Computed values

| Formula | Space group | System | Theory | Remark | Result | lab value |
|---|---|---|---|---|---|---|
| ordered PtSe₁.₂Te₀.₈ | P3m1, no. 156 | P = 0.5 GPa | r2SCAN | - | theoretical band gap 0.00 eV | - |
| ordered Ge₀.₂₅Si₀.₇₅ | P4̄m2, no. 115 | under biaxial strain of +1.5% in the (001) plane, other dimensions fixed | Tersoff (force field) | - | energy relative to the unstrained cell 5.866 meV/atom; mean in-plane stress, positive in tension 2.944 GPa | - |
| Ti₃Ir₂Ga₃ | P6̄2m, no. 189 | - | HSEsol | - | theoretical band gap 0.00 eV | - |
| Sc2AlN3 | Pmmn | - | HSE06 | - | mean electron effective mass 0.35 electron masses | - |
| LaPbSOCl | Pm, no. 6 | - | r2SCAN+rVV10 | - | mean electron effective mass 0.98 electron masses | - |
| Li₂BaI₄ | C2/m, no. 12 | - | HSE06 | doubtful: two programs disagree under PBEsol | mean distance from the Ba site to its 6 nearest neighbours 3.451 Å | - |
| CsH₂PO₃S | Cm, no. 8 | - | HSE06 | - | volume 17.3 Å³ per atom | - |
| MgY₂Cu | P4mm, no. 99 | - | N12 | - | volume 23.7 Å³ per atom | - |
| TaWV₂S₈ | P3m1, no. 156 | - | PBEsol+SOC | - | density of states within about 0.4 eV of the Fermi level 0.433 states/eV per atom; largest spin moment on one atom 0.767 μB; largest orbital moment on one atom, in size 0.003 μB | - |
| NaAlSnTe₄ | I4̄, no. 82 | - | MS1 | - | mean electron effective mass 0.58 electron masses | - |
| MnAl | P4/mmm, no. 123 | - | HSE06 | doubtful; without LO-TO splitting | highest zone-center phonon frequency 282 cm⁻¹ | - |
| Ga3Al3TeSe2S3 | P31m | -1% biaxial strain in the (0001) plane | r2SCAN+D3(BJ) | - | strain normal to the (0001) plane 0.707 % | - |
| AlSb | F-43m | - | AFQMC | - | volume 28.9 Å³ per atom | volume 28.86 Å³/atom (diffraction) |
| BaPdSiGe2 | I4mm | - | LDA | - | formation energy -0.62 eV per atom | - |
| NbIr | P2₁/m, no. 11 | - | HSEsol | - | theoretical band gap 0.00 eV | NbIr (phase not stated): band gap 0 eV (a metal, no gap) |
| GaNbO₄ | Cmcm, no. 63 | lattice fixed to that of LuNbO₄ | HSE06 | - | theoretical smallest direct gap 4.574 eV | - |